Computed values

Formula  Symmetry  System  lab value  Theory  Remark  Result
sodium silver chloride (NaAgCl2)  P4/mmm  -  -  PET-MAD-S 1.6 (machine-learned potential)  -  Hill shear modulus 13.08 GPa; isotropic Young's modulus in the Voigt–Reuss–Hill (VRH) scheme 35.34 GPa; C11 54.26 GPa; C12 36.56 GPa; C13 25.42 GPa; C33 71.05 GPa
GaInO3  Cm  -  -  PBE  -  average first-shell bond length around the In site 2.151 angstrom
Ti2Sn2S7Se  P3m1  -  -  PET-OMat-S+D3(BJ) (machine-learned potential)  without LO-TO splitting  highest optical phonon frequency at Γ 378 1/cm
PtCu intermetallic  P3m1  biaxially strained by +2.25% in the (0001) plane  -  r²SCAN  -  volume per atom 14.0 Å³/atom
Ru2Ni2CuAl5 intermetallic  P2/m  [001] axis strained uniaxially by +1.2%  -  PBEsol  doubtful  uniaxial stress (+ tensile, − compressive) 2.378 GPa
molybdenum vanadium nitride (MoVN2)  Pmm2  at the lattice parameters of NbVN2  -  r²SCAN  -  density of states N(E) averaged over approximately EF ± 0.2 eV 0.506 states/eV per atom; ⟨vF⟩ 3.606 10⁵ m/s
Li6PtPb2  P-62m  -  -  MACE-MPA-0 (machine-learned potential)  -  lowest zone-center optical phonon frequency (negative if imaginary) 13.67 1/cm
titanium sulfide (TiS3)  P2_1/m  -  band gap = 1.0 eV  GW (G₀W₀@PBE)  doubtful: the step to a band edge, which was taken from another method's bands, may not hold here  theoretical band gap 0.93 eV
Hf6C5  C2/m  -  -  LDA  -  density of states N(E) averaged over approximately EF ± 0.4 eV 0.226 states/eV per atom
Na2NiVF7  Imma  -  -  PBE+U  -  maximum site-projected spin moment 1.880 Bohr magnetons
Hf4Si3Ge  P2/m  -  -  PET-MAD-S 1.6 (machine-learned potential)  -  E_form -0.46 eV/atom
Mg7Li  P-6m2  -1.5% biaxial strain in the (0001) plane, other dimensions held  -  SCAN  -  theoretical band gap 0.00 eV